First-principles data

We ran DFT (r2SCAN) on CaCu3O4 (space group Cmmm) (at 300 K) and found that its lattice thermal conductivity within one 100 nm grain (a) is 6.3 W/(m K), its lattice thermal conductivity within one 100 nm grain (b) is 5.2 W/(m K) and its lattice thermal conductivity within one 100 nm grain (c) is 3.0 W/(m K).
When n-type conduction in La2 O12 W3 (space group C2/c) is calculated with r²SCAN + spin-orbit coupling, the Seebeck coefficient at 600 K (doping 1e+18 per cm³) is -676 μV/K, the Seebeck coefficient at 600 K (doping 1e+19 per cm³) is -477 μV/K, the Seebeck coefficient at 600 K (doping 1e+20 per cm³) is -281 μV/K and the Seebeck coefficient at 600 K (doping 1e+21 per cm³) is -98 μV/K.
When holes in Hg1 Nd2 O4 (space group C2/m) is calculated with hybrid DFT (HSE06), the highest power factor over relaxation time (300 K) is 15 ×10¹⁰ W/(m K² s), the highest power factor over relaxation time (600 K) is 18 ×10¹⁰ W/(m K² s) and the highest power factor over relaxation time (900 K) is 20 ×10¹⁰ W/(m K² s).
We ran DFT (r2SCAN) on NbPd2 (space group Immm) (at 300 K) and found that its median free path (heat carriers) is 15 nm, its median speed (heat carriers) is 2.1 km/s and its median lifetime (heat carriers) is 8.1 ps.
When LaPd2As2 (space group I4/mmm) is calculated with DFT (r2SCAN), the highest phonon frequency is 232 cm-1, the mean phonon frequency is 116 cm-1, the Debye temperature of the mean phonon frequency is 223 K, the widest phonon gap is 25 cm-1, the zero point energy is 21.6 meV/atom and the isochoric specific heat at 298 K is 0.241 J/(g K). Experimentally, it has a Debye temperature of 261 K (calorimetric, low-temperature specific heat).
When Mg1 O6 Ta2 (space group P321) (at T = 300 K) is calculated with DFT (r2SCAN), the lattice thermal conductivity is 7.2 W/(m K), the isotopically pure lattice thermal conductivity is 7.3 W/(m K), the lattice thermal conductivity in 100 nm grains is 4.1 W/(m K), the lattice thermal diffusivity is 2.6 mm²/s, the isochoric heat capacity is 2.78 MJ/(m³ K) and the heat capacity weighted anharmonic linewidth percent of frequency is 1.6.
When TaTe4 (space group P4/ncc) (at 300 K) is calculated with r²SCAN+rVV10, the median speed (heat carriers along the best direction) is 2.1 km/s and the median lifetime (heat carriers along the best direction) is 41 ps.
We ran r²SCAN+rVV10 on Zr2TeS3 (space group C2/m) and found that its rms displacement at 298 K (S, a) is 0.104 Å, its rms displacement at 298 K (S, b) is 0.087 Å and its rms displacement at 298 K (S, c) is 0.092 Å.